Calculated properties

| Compound | Symmetry | Case | Functional | Cell volume per atom [Å³/atom] | experiment |
|---|---|---|---|---|---|
| manganese iron cobalt phosphide (MnFeCo$_2$P$_2$) | Pmc2$_1$ | - | r2SCAN | 11.1 | - |
| KHgNO$_3$Br$_2$ | P6$_3$/mmc | - | r2SCAN+rVV10 | 22.8 | - |
| Hf$_3$In$_4$ intermetallic | P4/mbm | - | r2SCAN | 23.2 | - |
| ZrVSi | P4/nmm | - | PBEsol | 15.9 | volume = 16.41 Å³/atom (diffraction) |
| Cd$_2$HgSe$_2$S | Imm2 | - | r2SCAN+rVV10 | 27.4 | - |
| ScSbO4 | Cmmm | - | r2SCAN | 11.8 | - |
| neodymium gallium antimonide (NdGaSb$_2$) | I$\bar{4}$2d | - | HSE06 | 26.6 | - |
| Al32O | P-43m | no spin | r2SCAN | 15.7 | - |
| sodium silver tin oxide (Na$_3$AgSn$_2$O$_6$) | C2/m | - | HSE06 | 12.5 | - |
| Al16Sn7VO32 | Cm | - | r2SCAN | 13.8 | - |
| KC$_4$ON$_3$H$_2$ | P2$_1$/c | - | r2SCAN+rVV10 | 13.2 | volume = 13.88 Å³/atom (298 K, diffraction) |
| indium tungsten selenide (In$_7$WSe$_{20}$) | P1 | - | r2SCAN+rVV10 | 28.0 | - |